Calculated properties

LiAuClI [Pmm2] | HSE06@PBE | calculated direct band gap 2.215 eV
sphalerite-type CdSe | LAK | volume 30.5 Å³/atom [measured: CdSe (P63mc): volume = 28.05 Å³/atom (diffraction)]
Li4AgInSi2 [R-3m], with the lattice vectors of Li4AgInGe2 | TPSS | N(E) within ~0.2 eV of EF 0.331 states/eV per atom
wurtzite BP [P63mc], at 10 GPa | r2SCAN | static k value 8.8 [measured: BP (F-43m) at ambient pressure: static permittivity = 11]
rocksalt GaN | WC | G_VRH 163.3 GPa | Hill-averaged Young's modulus 399.1 GPa | elastic tensor component C11 372.7 GPa | elastic tensor component C12 172.5 GPa | elastic tensor component C44 226.6 GPa [measured: GaN (P63mc): Young's modulus = 320 GPa; GaN (wurtzite, P63mc): shear modulus = 121 GPa (single crystal, indentation)]
Ta2O5 [Cmmm], ε_[010] = -2%, uniaxial | CHGNet 0.3.0 (machine-learned potential) | lowest zone-center optical phonon frequency (negative if imaginary) -68.30 1/cm
Mg3Zn5O8 [P3m1], ε_[1-100] = +3%, uniaxial | PBE | volume 12.4 Å³/atom
TaMo3S8 [Imm2], -0.5% uniaxial strain along [001] | PBE+D3(BJ) | maximum distance from S to its first-shell neighbors 2.437 Å | average lateral strain 0.090 %